Simulation summary

r2SCAN+rVV10 predicts that Ge1 O8 Si2 Sn1 (space group C2) (+1.6% uniaxial strain along [100]) has a harmonic average of the effective mass of holes over crystal directions of 2.949 m_e, a strain energy E_s of 0.165 meV atom⁻¹ and a uniaxial tensile stress (negative in compression) of 0.456 GPa. MS2 predicts that Sc2AlN3 (scandium aluminum nitride) (space group Immm) (+1% biaxial strain in the (001) plane) has a harmonic average of the effective mass of holes over crystal directions of 0.415 m_e, a strain energy E_s of 3.152 meV atom⁻¹ and a mean in-plane normal stress in the tension-positive convention of 5.013 GPa. LAK gives cubic CsPbBr3 (space group Pm-3m) (+2.25% shear strain between [001] and [110]) a harmonic average of the effective mass of holes over crystal directions of 0.220 m_e, a strain energy E_s of 0.279 meV atom⁻¹ and a τ of 0.090 GPa. Experimentally, unstrained CsPbBr3 (Pnma) has a hole mass of 0.24 m_e (single crystal, angle-resolved photoelectron spectroscopy). r²SCAN predicts that thortveitite (Sc2Si2O7) (space group C2/m) has a harmonic average of the effective mass of holes over crystal directions of 3.109 m_e.